Cs2LiScCl6 (cesium lithium scandium chloride) [#166] | r²SCAN | mean atomic volume 27.7 Å³ per atom; vs measured: volume 27.66 Å³/atom (diffraction)
SiGe [#187], under biaxial strain of -1% in the (10-10) plane | MACE-MPA-0 (machine-learned potential) (remark: without LO-TO splitting) | highest phonon wavenumber at q = 0 (without LO–TO splitting) 407 cm⁻¹; vs measured: Si0.5Ge0.5 (diamond-type random alloy, Fd-3m): highest zone-centre phonon 490 cm⁻¹ (film, 300 K, Raman scattering)
Ti2Si3C5 [R3m], on the lattice of Nb2Si3C5 | PBEsol | calculated bandgap 0.80 eV
Nb2CN [#74] | SevenNet-0 (machine-learned potential) | mean atomic volume 11.3 Å³ per atom
CoNi3Si8 (cobalt nickel silicide) [#139] | r²SCAN | total energy with respect to the P4/mmm-ordered phase -5.548 meV atom⁻¹
2H-WS2 [P63/mmc], -0.75% uniaxial strain along [11-20] | rVV10 | mean atomic volume 18.5 Å³ per atom; vs measured: unstrained WS2 (P63/mmc): volume 17.68 Å³/atom (diffraction)
In3AlAs4 (indium aluminum arsenide) [#156] | SevenNet-l3i5+D3(BJ) (machine-learned potential) | compression modulus 57 GPa
WMoGeSi3 [#38], under uniaxial strain of -1.5% in the [010] direction | PBE | mean atomic volume 13.9 Å³ per atom
FePtNi2 intermetallic [#51], under uniaxial strain of -1.2% in the [100] direction | PET-OMat-S (machine-learned potential) | mean atomic volume 12.4 Å³ per atom
Cu2InScO4 [P-3m1] | SevenNet-l3i5 (machine-learned potential) | mean atomic volume 13.6 Å³ per atom
TiCuAl2 intermetallic [#160] | PET-OMat-S (machine-learned potential) | elastic tensor component C44 43.47 GPa | VRH Poisson's ratio 0.334 | polycrystalline longitudinal sound velocity 5.815 km s⁻¹ | vt (polycrystal) 2.905 km s⁻¹ | Debye temperature from elastic constants 390.7 K
TlPbI2Br [P4/mmm], at 6 GPa | BLYP | calculated minimum direct energy gap 0.851 eV
Ti2TaNbRu4 [P4/mmm], +1% uniaxial strain along [110] | r²SCAN | mean atomic volume 15.2 Å³ per atom
NiPSe3 [#12], cell parameters taken from NiPS3 | rev-vdW-DF2 | mean nearest-neighbor separation 2.246 angstrom | average first-shell bond length around the Se site 2.199 angstrom
MnCl2 (manganese chloride) [#12], shear strain of +3% between the [010] and [100] directions | LDA | maximum atom-resolved spin moment 4.258 μB | strain energy per atom 1.264 meV atom⁻¹ | shearing stress (τ) 0.658 GPa
Ge5SnN8 [#82] | PET-OMat-S (machine-learned potential) | compression modulus 163 GPa